Computed values

PET-OMat-S (machine-learned potential) predicts that AlTe (Fm-3m) has a V/N of 25 Å³/atom. PET-OMat-S+D3(BJ) (machine-learned potential) predicts that InGa3Al3As7 (R3m) (-0.75% biaxial strain in the (0001) plane) has a V/N of 23 Å³/atom. DFT-PBEsol gives Ge<sub>2</sub>NpRh<sub>2</sub> (I4/mmm) (+0.5% biaxial strain in the (110) plane) a V/N of 17 Å³/atom. HSE06+D3 predicts that Al6Se5S (P3m1) (-1.5% biaxial strain in the (0001) plane) has a V/N of 24 Å³/atom. hybrid DFT (HSE06) gives CsAsCl6 (F-43m) a V/N of 37 Å³/atom. HISS gives Fe2Pd3Ni3 (Pmmm) (remark: doubtful: it relaxed to a cell whose proportions differ from the given one's by over 8%) a V/N of 14 Å³/atom. PET-OMAD-S (machine-learned potential) predicts that ordered Ag<sub>2</sub>In<sub>0.5</sub>Ga<sub>0.5</sub> (Cmcm) (-1.5% biaxial strain in the (100) plane) has a V/N of 17 Å³/atom. MACE-MPA-0 (machine-learned potential) gives ordered Mn<sub>3</sub>Si<sub>1.5</sub>Ge<sub>0.5</sub> (R3m) (at 3 GPa) a V/N of 13 Å³/atom. DFT (r2SCAN) predicts that Al<sub>2</sub>Hf<sub>2</sub>Ir<sub>2</sub>MnNi (P-4m2) has a V/N of 15 Å³/atom. When unstrained LiO (P63/mmc) is measured, the volume is 8.47 Å³/atom (diffraction). DFT (r2SCAN) predicts that hexagonal LiO (P63/mmc) (-4.5% biaxial strain in the (10-10) plane) has a V/N of 7 Å³/atom. DFT-PBEsol predicts that CrCo5Cu2 (I4/mmm) (remark: doubtful) has a V/N of 11 Å³/atom. HISS gives Pt<sub>4</sub>RuTa (F-43m) a V/N of 16 Å³/atom. Experimentally, unstrained Hf3N4 (I-43d) has a volume of 10.75 Å³/atom (diffraction). DFT (r2SCAN) predicts that cubic Hf3N4 (I-43d) (+1.5% biaxial strain in the (110) plane) has a V/N of 11 Å³/atom. In the lab, AlAsO4 (P3121) shows a volume of 13.68 Å³/atom (diffraction). hybrid DFT (HSE06) predicts that aluminum arsenate (AlAsO<sub>4</sub>) (C222<sub>1</sub>) has a V/N of 16 Å³/atom. r2SCAN+D3(BJ) predicts that Sb<sub>3</sub>Se<sub>4</sub> (R-3m) (-2.4% uniaxial strain along [11-20]) has a V/N of 27 Å³/atom. DFT (r2SCAN) predicts that P<sub>4</sub>SSc<sub>5</sub> (I4/mmm) has a V/N of 19 Å³/atom. DFT-PBEsol predicts that Ca<sub>3</sub>Ge<sub>5</sub>P<sub>6</sub>Sn (Cm) has a V/N of 21 Å³/atom. PBE+U predicts that As<sub>2</sub>CrK<sub>2</sub>O<sub>8</sub> (Pba2) has a V/N of 17 Å³/atom. r2SCAN+D3(BJ) predicts that C10H8Br2F2N2Pt (P-1) (at 0.5 GPa) has a V/N of 12 Å³/atom. DFT-PBEsol predicts that ordered Ga<sub>0.25</sub>Al<sub>0.75</sub>N (R3m) has a V/N of 11 Å³/atom. DFT (r2SCAN) gives AgAu<sub>2</sub>CuSn<sub>2</sub> (Immm) (+1% uniaxial strain along [100]) a V/N of 19 Å³/atom. DFT (r2SCAN) predicts that As<sub>3</sub>B<sub>2</sub>Ga<sub>2</sub>Sb (P3m1) (+2% biaxial strain in the (10-10) plane) has a V/N of 20 Å³/atom. r2SCAN+rVV10 predicts that C<sub>2</sub>PbSi (Pmm2) has a V/N of 16 Å³/atom. Experiment gives unstrained KTaO3 (Pm-3m) a volume of 12.69 Å³/atom (298 K, diffraction). DFT (r2SCAN) gives KTaO3 (Pm-3m) (-1% biaxial strain in the (110) plane) a V/N of 13 Å³/atom. PET-OMat-S (machine-learned potential) predicts that Al<sub>2</sub>LaY (Amm2) has a V/N of 27 Å³/atom. OFR2 predicts that ZrCuSi (P63/mmc) has a V/N of 16 Å³/atom. PBE+U gives AgCoF<sub>6</sub>Sr (Cc) a V/N of 16 Å³/atom. MACE-MPA-0+D3(BJ) (machine-learned potential) gives Cs4Ag2AsBi (Amm2) a V/N of 39 Å³/atom. hybrid DFT (HSE06) predicts that Cu<sub>12</sub>NiPt (P-1) has a V/N of 12 Å³/atom. hybrid DFT (HSE06) predicts that CuTi<sub>2</sub>V<sub>3</sub> (R-3m) has a V/N of 14 Å³/atom. When SiS2 (I-42d) is measured, the volume is 21.34 Å³/atom (diffraction). rVV10 gives silicon disulfide (SiS<sub>2</sub>) (P6<sub>3</sub>/mmc) a V/N of 19 Å³/atom. PET-OMAD-S (machine-learned potential) predicts that sodium lanthanum titanate (NaLaTi<sub>2</sub>O<sub>6</sub>) (P4/mmm) (+1% biaxial strain in the (100) plane) has a V/N of 12 Å³/atom.